Calculated properties

1. BiSF in P3m1, No. 156: PBEsol+D3(BJ) volume 18.7 Å³ per atom
2. Rb3RhO4 in I4/mmm, No. 139: r2SCAN volume 19.6 Å³ per atom
3. Cr4SbP7 in P1, No. 1, at 10 GPa: r2SCAN volume 12.8 Å³ per atom
4. USiS in P4/nmm, No. 129: MACE-MPA-0 (machine-learned potential) volume 18.7 Å³ per atom; vs expt.: volume 19.59 Å³/atom (diffraction)
5. MnVSe3 in P21/m: r²SCAN+rVV10 volume 20.3 Å³ per atom
6. β-cristobalite silica in I-42d, No. 122: r2SCAN volume 14.9 Å³ per atom; vs expt.: SiO2 (P3121): volume 12.62 Å³/atom (diffraction)
7. Al3NiRh in P3m1, No. 156: MS0 volume 14.4 Å³ per atom
8. TiMoRuIr5 in Pmm2: PBEsol volume 14.1 Å³ per atom
9. Pd2BiTe in P-6m2, No. 187: r2SCAN volume 22.2 Å³ per atom
10. Pd3Ni3GeSi5 in P4mm: r2SCAN volume 13.1 Å³ per atom
11. Co2GaGe in Fm-3m, No. 225: PET-OMat-S (machine-learned potential) volume 12.2 Å³ per atom
12. Nb11W in Immm, No. 71, at 20 GPa: PBEsol volume 15.8 Å³ per atom
13. CaCuFeP2 in I-4m2, No. 119: PBEsol (remark: not the ground state) volume 14.4 Å³ per atom
14. La2CoCrO6 in R-3, No. 148: PBEsol volume 11.1 Å³ per atom
15. Sn7Si2C in R3m, No. 160: PET-OMat-S (machine-learned potential) volume 29.4 Å³ per atom
16. C4H5N3O2 in P1, No. 1, at 4 GPa: HSE06+D3 volume 8.1 Å³ per atom; vs expt.: C4H5N3O2 (P1) at ambient pressure: volume 9.69 Å³/atom (105 K, diffraction)
17. TiAlMo5 in Fmm2, No. 42, at 1.5 GPa: EAM (force field) volume 16.1 Å³ per atom
18. MgLaNi2Bi2 in P-3m1, No. 164: mBEEF volume 21.1 Å³ per atom
19. SrCuSe2 in Cmcm, No. 63, -2.4% biaxial strain in the (001) plane: PBEsol volume 24.5 Å³ per atom
20. Pt3Rh2CuAl6 in Cmmm: PBEsol volume 13.7 Å³ per atom
21. Ga5As2Sb3 in R3m, No. 160, +1.5% biaxial strain in the (0001) plane: r2SCAN volume 27.0 Å³ per atom
22. ZnCu7 in Fm-3m, No. 225: r2SCAN volume 11.8 Å³ per atom
23. Ti2TaMoCu2 in P4mm, No. 99: EAM (force field) volume 15.6 Å³ per atom
24. Nb2Si3C5 in I-4m2, No. 119: r2SCAN volume 11.9 Å³ per atom